First-principles data

Task: estimate the mBJ result for tetragonal SrAl2ZrO6 (space group #123).
Answer: theoretical energy band gap 2.54 eV

Q: What does HSE06 give for IrSb3 (space group Im-3)?
A: The theoretical energy band gap is 0.70 eV.

Task: estimate the HSE06@PBE result for hexagonal cesium selenide (space group #194) (at 2 GPa).
Answer: theoretical energy band gap 3.07 eV

Task: estimate the LDA result for InGaTe2 (space group R3m).
Answer: theoretical energy band gap 0.00 eV

Q: What does HSE06 give for GeGa2Te4 (space group I-4m2) (on the lattice of GeSc2Te4)?
A: The theoretical energy band gap is 0.00 eV.

Task: estimate the LDA result for monoclinic ZrTi2N3 (space group #12) (C2/m-ordered).
Answer: theoretical energy band gap 0.00 eV

Task: estimate the PBEsol result for cubic cadmium sulfate (space group #216) (at 1.5 GPa).
Answer: theoretical energy band gap 3.67 eV

Task: estimate the GLLB-SC result for K5NaSe3 (space group P-62m) (at 6 GPa).
Answer: theoretical energy band gap 3.68 eV

Task: estimate the PBE+D3 result for trigonal InAlAsSb (space group #156).
Answer: theoretical energy band gap 0.00 eV

Q: What does HSE06@PBE give for GeSiO4 (space group C2)?
A: The theoretical energy band gap is 6.29 eV.

Q: What does PBE give for Co2PF (space group R-3m) (at 2 GPa)?
A: The theoretical energy band gap is 0.00 eV.

Task: estimate the B3LYP result for hexagonal Sc2GaAlO6 (space group #187).
Answer: theoretical energy band gap 5.35 eV

Task: estimate the PBE result for Mg4SSe3 (space group Cc).
Answer: theoretical energy band gap 2.73 eV

Q: What does LDA give for SnGeSeTe (space group Pmm2) (+1.5% biaxial strain in the (001) plane)?
A: The theoretical energy band gap is 0.00 eV.

In the lab, LaZrNO2 (Pnma) at ambient pressure shows a band gap of 2.8 eV.
Task: estimate the HSE06@PBE result for orthorhombic LaZrNO2 (space group #51) (at 10 GPa).
Answer: theoretical energy band gap 2.56 eV

Task: estimate the r2SCANh result for rhombohedral ordered Mg0.75Zn0.25O (space group #166) (under uniaxial strain of +1% in the [11-20] direction, other dimensions fixed).
Answer: theoretical energy band gap 4.67 eV